First-principles data

PtZrSe₃Te [P3m1, trigonal]
functional: r2SCAN+D3(BJ)
remark: without LO-TO splitting
highest optical phonon frequency at Γ: 255 cm-1

CaCo2BP [I4mm]
functional: DFT-HSE06
calculated band gap Eg: 0.00 eV

intermetallic Ta₄Au [Fmmm, orthorhombic], -3% biaxial strain in the (010) plane
functional: DFT-r2SCAN
lattice parameter along the a axis: 3.329 Å
b-axis length: 4.713 Å
lattice parameter c: 22.09 Å
D_calc: 17.64 g/cm3
average nearest-neighbor distance ⟨dNN⟩: 2.754 Å
minimum distance from Ta to its nearest neighbors: 2.749 Å

intermetallic IrRhZnGa [F4̄3m, cubic]
functional: DFT-PBEsol
remark: without LO-TO splitting
highest optical phonon frequency at Γ: 222 cm-1

Ni₄CaSiP₂ [P4/mmm, tetragonal]
functional: PET-OMat-S (machine-learned potential)
elastic stiffness constant C44: 80.33 GPa
Poisson's ratio νH in the Hill approximation: 0.287
aggregate compressional wave velocity VP: 6.222 km s⁻¹
shear sound speed (polycrystalline): 3.398 km s⁻¹
Debye temperature from elastic constants: 473.0 K

Ba3Zn2As4 [C2/m]
functional: DFT-r2SCAN
average volume per atom: 28.2 Å³/atom
experiment: volume = 28.08 Å³/atom (296 K, diffraction)

Ag₂SrCdCl₆ (silver strontium cadmium chloride) [R3, rhombohedral]
functional: GW (G0W0 from r2SCAN)
calculated band gap Eg: 4.38 eV

WNbGeC₃ [P3m1, trigonal]
functional: DFT-r2SCAN
D_calc: 8.204 g/cm3
average nearest-neighbor distance ⟨dNN⟩: 2.024 Å
lattice parameter along the a axis: 3.241 Å
lattice parameter c: 8.578 Å
average distance from the Ge site to its 4 nearest neighbors: 1.994 Å

ordered Mg₀.₂₅Cd₀.₇₅ [Pm3̄m, cubic]
functional: MN12-SX
calculated band gap Eg: 0.00 eV
experiment: Mg0.25Cd0.75 (DO_19, P63/mmc): band gap = 0 eV (a metal, no gap)

SrAgZn₂Si₂ (strontium silver zinc silicide) [P3̄m1, trigonal]
functional: DFT-HSE06
calculated band gap Eg: 0.00 eV

Na2Li2SnO4 [C2/m]
functional: DFT-r2SCAN
average volume per atom: 11.8 Å³/atom

Cu₂BeGeSe₄ [I4̄2m, tetragonal]
functional: DFT-PBEsol
wavenumber of the lowest-lying optical phonon at the Brillouin zone centre (negative if imaginary): 71.82 cm-1
orientation-averaged phonon thermal conductivity at 300 K: 9.484 W/(m K)
phonon thermal conductivity perpendicular to the c-axis at 300 K: 10.11 W/(m K)
lattice contribution to the c-axis thermal conductivity at 300 K: 8.233 W/(m K)
isotropic average of the lattice thermal conductivity tensor at 300 K in the absence of isotopic disorder: 9.722 W/(m K)